| Formula | Space group | Theory | Result | experiment |
|---|---|---|---|---|
| FeSi4P4 | P1 | r²SCAN | computed band gap 1.29 eV | band gap = 1.18 eV (powder, diffuse reflectance) |
| MoMnRhSi | F-43m | r²SCAN | interband ε2 (3 eV) 28; interband ε2 (5 eV) 12 | - |
| V₁₂CoSn₃ | Pmmm | r²SCAN | sizes of spin moments (with spin-orbit coupling, Co) 1.47 μB | - |
| TaHPo₂ | R3m | r²SCAN+rVV10 shifted to the HSE06 gap | refractive index at 589 nm (across c) 4.76; refractive index at 589 nm (along c) 4.34 | - |
| CsRa₂BiO₅ | Immm | r²SCAN | electron effective mass 0.60 electron masses | - |
| K2VCl6 | Immm | r²SCAN+U+rVV10 | other spins edge below the valence band top 0.36 eV; other spins edge above the conduction band bottom 0.82 eV | - |
| Sm₃Ru₂Ge₂ | Pbcm | r²SCAN | resistivity times mean free path along worst axis 79.3 ×10⁻¹⁶ Ω m² | - |
| SrCa₂Ag₆ | P6/mmm | r²SCAN | shear modulus 17.5 GPa; Young's modulus 46.5 GPa; Poisson ratio 0.33; density 6.16 g/cm³; hydrostatic bulk modulus 40.0 GPa; universal anisotropy index 0.58 | - |
| K₂Ag₂TiS₄ | C222 | HSE | computed least direct gap 2.85 eV; computed band gap with spin-orbit coupling 2.41 eV | - |
| LaBiSe₃ | P2₁/m | HSE | computed least direct gap 1.47 eV; computed band gap with spin-orbit coupling 0.79 eV; computed least direct gap with spin-orbit coupling 0.79 eV | - |
| AgCrIrO₆ | P3̄1c | r²SCAN | sizes of spin moments (with spin-orbit coupling, Cr) 1.55 μB; sizes of spin moments (with spin-orbit coupling, Ir) 0.52 μB | - |
| TaNb₂C₂ | Immm | r²SCAN | volume 13.1 Å³ per atom | - |